DFT results

According to DFT-PBE, the (100) face of FeB-type titanium monosilicide (16.1 Å slab) has a WF of 2.9 eV.
At the DFT-PBE level, the (110) surface of NiFe (P4/mmm) (6.9 Å film) shows a WF of 4.2 eV.
At the DFT-PBEsol level, a neutral lithium vacancy in tetragonal LiIrGa2 (I4/mmm, no. 139) (+1.5% biaxial strain in the (001) plane, 32-atom supercell) shows a density of states within about 0.4 eV of the Fermi energy of 0.400 states/eV per atom.
At the DFT-PBEsol level, a neutral chlorine vacancy in KO3Cl phase II (45-atom host supercell) shows a net spin magnetic moment per cell of 1 μB and a highest spin magnetic moment among all atomic sites of 0.273 μB.
According to PBE+D3(BJ), neutral bismuth on the antimony site in a sheet of SnBiSbTe4 (28-atom host supercell) has a VBM depth below vacuum of 4.9 eV.
At the PW91 level, the (010) face of orthorhombic ordered Sn0.5Si0.5O2 (Cmmm, no. 65) (9.6 Å slab) (remark: doubtful: it includes the strain energy of another functional's geometry) shows a surface energy σ of 1.2 J/m2.
At the DFT-PBEsol level, a neutral Mo-on-W antisite (next to 8 W) in W3Mo2 (I4/mmm) (25-atom cell) (remark: doubtful) shows a density of states within about 0.4 eV of the Fermi energy of 0.533 states/eV per atom.
According to DFT (LDA), cubic CsRbSnI6 (F-43m, no. 216) has a mean atomic volume of 40 Å³/atom.
At the BLYP level, the (010) face of orthorhombic SnSi2 (Imm2, no. 44) (H-terminated 6.1 Å slab) shows a VBM depth below vacuum of 4.7 eV.
According to PET-MAD-S 1.6 (machine-learned potential), Sn4Ge8Se3STe8 (P3m1) has an elastic tensor component C44 of 28.74 GPa, a highest phonon frequency at q = 0 for the cell used in the calculation of 206.6 cm-1, a mixing enthalpy with respect to P3m1 SnGe2SeTe2 and P3m1 SnGe2STe2 of -0.004 meV per atom, a VRH Poisson's ratio of 0.209, a longitudinal acoustic velocity (polycrystalline average) of 3.102 km/s and a S-wave velocity of the polycrystalline material of 1.881 km/s.
At the DFT-PBE level, In substituting for Mg (10-fold site) in Mg3AsSb (Pm) (1 in 18) shows a unit-cell parameter a of 4.452 angstrom, a cell length b of 4.657 angstrom, a length of lattice vector c of 6.609 angstrom, an average distance from the dopant site to its 10 nearest neighbors of 3.106 angstrom and a relative variation of the volume per atom of 1.599 %.
At the PW91 level, the (10-10) face of wurtzite zinc(II) oxide (8.4 Å slab) (remark: doubtful: it includes the strain energy of another functional's geometry) shows a surface energy σ of 0.9 J/m2.
At the PBE+D3(BJ) level, a two-dimensional structure of Sb3GaSe4Te2 shows a theoretical largest energy gap near the Fermi level of 0.455 eV and a theoretical HOMO-LUMO gap of 0.455 eV.
According to DFT-PBE, orthorhombic BaPbTiSnO6 (Imm2, no. 44) (remark: doubtful: the cell and its end members may not have kept one structure) has a mixing enthalpy with respect to I4mm Pb2TiSnO6 and I4mm Ba2TiSnO6 of 20.41 meV per atom.
At the DFT-PBE level, a neutral oxygen vacancy (next to 1 Mg and 3 Zn) in trigonal ordered Mg0.5Zn0.5O (P3m1, no. 156) (32-atom host supercell) shows an average outward breathing displacement of the defect's nearest neighbours of -0.090 angstrom and a maximum atomic displacement in the host lattice of 0.147 angstrom.
Experiment gives Fe3Pt (Pm-3m) a = 3.87 Å (diffraction). At the DFT-PBEsol level, L12 Fe3Pt (Pm-3m) shows a unit-cell parameter a of 3.688 angstrom.
According to DFT (LDA), the (110) surface of NiS (Fm-3m) (13.2 Å film) has a density of states within about 0.2 eV of the Fermi energy of 0.804 states/eV per atom.
According to SevenNet-0 (machine-learned potential), monoclinic ordered Ge1.5Si1.5N4 (Cc, no. 9) has an enthalpy of formation of -0.6 eV atom⁻¹.
At the DFT-PBE level, the (110) surface of V2CN (P4/mmm) (4.1 Å film) shows a WF of 3.7 eV.
According to DFT-r2SCAN, a boron-for-carbon substitution in trigonal HfWCN (P3m1, no. 156) (site fraction 1/9) has a density of states within about 0.4 eV of the Fermi energy of 0.380 states/eV per atom.
At the vdW-DF-cx level, the (010) surface of Co2AgCu (Cm) (3.9 Å film) shows a WF of 4.2 eV.
According to DFT-PBEsol, neutral titanium on the lead site (site 2 of 5) in monoclinic ordered PbHf0.2Ti0.8O3 (Cm, no. 8) (pure-element reservoirs, 25-atom supercell) has a formation energy E_f of -1.4 eV.
At the PBE0@PBE level, SnGeO4 (P21/c) shows a theoretical band gap Eg of 3.2 eV.
At the DFT-PBE level, the (010) face of monoclinic CaPbF4 (P21/m, no. 11) (7.5 Å slab) shows a VBM depth below vacuum of 6.6 eV.